crystal	symmetry	case	experimental value	theory	remark	formation enthalpy [eV/atom]
Sc2O2ClBr	Pmm2	sheet, 1 layer	-	r2SCAN+D3(BJ)	-	-3.22
Nb2Sn2Te5SSe2	Cm	-	-	HSE06+D3(BJ)	doubtful: it includes the strain energy of another functional's geometry	-0.39
La3Ag3In	P-1	-	-	vdW-DF3-opt1	doubtful: it includes the strain energy of another functional's geometry	-0.29
ruthenium diselenide	C2/m	-	RuSe2 (Pa-3): formation enthalpy -170.55 kJ/mol	SG4	doubtful: it includes the strain energy of another functional's geometry	-0.35
FeSeO	P2_1/c	-	-	DFT-r2SCAN	doubtful: it includes the strain energy of another functional's geometry	-0.52
TiNb2Ru3	P4/mmm	-	-	OFR2	doubtful: it includes the strain energy of another functional's geometry	-0.39
Mg2Cu3Si	P63/mmc	-	-	DFT-HSE06	doubtful: it includes the strain energy of another functional's geometry	-0.24
ZrTa3Al2C2	P3m1	-	-	MACE-MPA-0 (machine-learned potential)	-	-0.59
K2ZnF4	I4/mmm	-	-	PET-MAD-S 1.6 (machine-learned potential)	-	-2.90
Hf3CoGe2	Pnma	-	-	PET-OMat-S (machine-learned potential)	-	-0.63
Pt4Se3SO16	Imm2	-	-	r2SCAN+D3(BJ)	-	-0.61
Fe3CoNi4	R3m	-	-	PET-OMat-S (machine-learned potential)	-	0.02
Ag5Cu3	R-3m	-	-	PET-OMat-S (machine-learned potential)	-	0.11
Fr2ScAgCl6	Fm-3m	-	-	r2SCAN+SOC	doubtful: it includes the strain energy of another functional's geometry	-2.08
cobalt aluminide	P2_13	-	CoAl (Pm-3m): formation enthalpy -108 kJ/mol (give or take 0.03, by calorimetry, though another measurement gave -0.694 eV)	DFT-PBEsol	-	-0.44
Y3Sc2AlIn2N8	P2/m	-	-	optB88-vdW	doubtful: it includes the strain energy of another functional's geometry	-1.51
Ga5N3As2	C2	-	-	DFT-PBEsol	-	-0.27
Bi3SbSi6S18	P3	-	-	DFT-HSE06	-	-0.46
Ba4Au3	P-1	-	-	PET-MAD-S 1.6 (machine-learned potential)	-	-0.67
In2Ga3AlP4Sb2	Cm	-	-	r2SCAN+D4	doubtful: it includes the strain energy of another functional's geometry	-0.31
Ag3Al	C2/c	-	-	mBEEF	doubtful: it includes the strain energy of another functional's geometry	-0.11
LuCoO3 perovskite	Pnma	-	-	DFT-PBEsol	-	-2.39
TaNb2Se6H3	Cm	-	-	r2SCAN+D3(BJ)	-	-0.87
In2AlGaS4	C2	-	-	PET-OMat-S (machine-learned potential)	-	-0.70